Q: What does EAM (force field) give for Pd3Ag5 (space group I4/mmm) (remark: without LO-TO splitting)?
A: The highest zone-center phonon is 201 cm-1.

Q: What does r2SCAN give for SnCdCu2O4 (space group P-3m1) (biaxially strained by +0.8% in the (11-20) plane) (remark: doubtful: the average over energy may be far from the value at the Fermi level itself, and can even change the other way)?
A: The density of states within about 0.2 eV of the Fermi level is 0.560 states/eV per atom.

Task: estimate the PBE result for SnMgSeTe (space group P4/mmm) (+1.5% uniaxial strain parallel to [110]).
Answer: volume 28 Å³/atom

Task: estimate the RPBE result for an isolated sheet of Nb5S8 (+1.6% equibiaxial in-plane strain).
Answer: calculated band gap 0.0 eV

Q: What does PBE+D3(BJ) give for TaIrS4 (space group P2/m)?
A: The density is 7.628 g/cm³, the mean distance to the nearest neighbour is 2.405 Å, the lattice constant a is 5.581 Å, the lattice constant b is 3.473 Å, the lattice constant c is 5.637 Å and the β of the conventional cell is 92.62 °.

Task: estimate the PBE+D3 result for K4HgAs2 (space group R-3m).
Answer: calculated band gap 0.8 eV

Q: What does MACE-MPA-0 (machine-learned potential) give for Co7Cu (space group P4/mmm)?
A: The shear modulus (Hill average) is 93.50 GPa, the Young's modulus (Hill average) is 241.1 GPa, the elastic constant C11 is 336.6 GPa, the elastic constant C12 is 76.55 GPa, the elastic constant C13 is 155.1 GPa and the elastic constant C33 is 269.5 GPa.

Task: estimate the PBEsol result for WGeSi (space group Cm).
Answer: density of states within about 0.2 eV of the Fermi level 0.159 states/eV per atom

Q: What does WC give for Sc2AlN3 (space group I4/mmm) (-1.2% biaxial strain in the (110) plane)?
A: The calculated band gap is 0.2 eV.

In the lab, unstrained Cs3Sb (DO3, Fm-3m) shows a band gap of 1.6 eV.
Q: What does HSE06@PBE give for cubic Cs3Sb (space group Fm-3m) (-1.2% uniaxial strain along [110])?
A: The calculated band gap is 1.5 eV.

Task: estimate the LDA result for Sn3GeSi2N8 (space group Pm) (remark: doubtful).
Answer: hole mass (harmonic mean over directions) 1.548 m_e

Q: What does PBE+D3 give for AlInAsN (space group Pmm2) (remark: doubtful: the k-mesh, or the interpolation on it, may be too coarse)?
A: The density of states within about 0.2 eV of the Fermi level is 0.272 states/eV per atom.

Q: What does GFN1-xTB (tight binding) give for Ni3IrSi4 (space group Cc)?
A: The lowest optical phonon at the zone centre (negative if imaginary) is 64.29 cm⁻¹.

When unstrained MgSiAs2 (I-42d) is measured, the band gap is 1.83 eV.
Q: What does GLLB-SC give for MgSiAs2 (magnesium silicon arsenide) (space group I-42d) (fixed MgSiP2 cell)?
A: The calculated smallest direct gap is 1.633 eV.

Task: estimate the PBE result for HfSi5N8 (space group Pm) (biaxially strained by +3.6% in the (001) plane).
Answer: calculated smallest direct gap 3.045 eV

Task: estimate the PBE result for WHf2C3 (space group I4/mmm).
Answer: volume 12 Å³/atom

Task: estimate the PBE+D3(BJ) result for CuC5N3H4S (space group P2_1) ((001) plane strained biaxially by +1%, remaining dimensions unchanged).
Answer: energy relative to the unstrained cell 0.137 meV/atom and mean in-plane stress, positive in tension 0.516 GPa

Task: estimate the RPBE result for Sn3Ti2S5Se5 (space group P3m1) (remark: doubtful: it includes the strain energy of another functional's geometry).
Answer: formation energy -0.6 eV/atom

Q: What does HSEsol give for Zn2PCl (space group P3m1)?
A: The calculated smallest direct gap is 0.295 eV.

Q: What does PBEsol give for W3Mo5N8 (space group P-3m1)?
A: The volume is 10 Å³/atom.

As measured, NiFe (P4/mmm) has a volume of 11.49 Å³/atom (diffraction).
Task: estimate the RPBE result for NiFe (space group Pm-3m).
Answer: volume 12 Å³/atom

Q: What does LDA+U give for SnTiCaSrO6 (space group Pmmm)?
A: The electron effective mass is 0.41 m_e.

Q: What does RPBE give for zinc-blende InP (space group F-43m) (+3% biaxial strain in the (001) plane)?
A: The energy relative to the unstrained cell is 11.68 meV/atom and the mean in-plane stress, positive in tension is 2.227 GPa.

Task: estimate the PBE result for ScAlO3 (space group R-3c).
Answer: electron effective mass 2.15 m_e

Q: What does PBE give for Au7Cu3 (space group C2) (+1.5% biaxial strain in the (100) plane)?
A: The mean in-plane stress, positive in tension is 1.397 GPa.

Q: What does PBE+U give for NiTl2Si2O6 (space group Fdd2)?
A: The volume is 16 Å³/atom.

Task: estimate the r2SCAN result for Zr5CuPb3 (space group P63/mcm) (+1% biaxial strain in the (10-10) plane).
Answer: volume 22 Å³/atom

Q: What does r2SCAN give for W2NbTaS8 (space group P1) (biaxially strained by -3% in the (100) plane) (remark: doubtful: the average over energy may be far from the value at the Fermi level itself, and can even change the other way)?
A: The density of states within about 0.4 eV of the Fermi level is 0.401 states/eV per atom.

Q: What does r2SCAN give for Ir2Si (space group P63/mmc)?
A: The density of states within about 0.2 eV of the Fermi level is 0.463 states/eV per atom.

Task: estimate the r2SCAN result for SnTiBa2O6 (space group P4/mmm) (remark: doubtful).
Answer: hole mass (harmonic mean over directions) 1.451 m_e

In the lab, unstrained SiC (4H polytype, P63mc) shows a band gap of 3.26 eV.
Q: What does AM05 give for 4H-SiC (space group P63mc) (+4.5% biaxial strain in the (0001) plane)?
A: The calculated band gap is 1.7 eV.

Q: What does GFN1-xTB (tight binding) give for SnSi6C7 (space group R3m) (biaxially strained by +2% in the (0001) plane)?
A: The calculated band gap is 2.1 eV.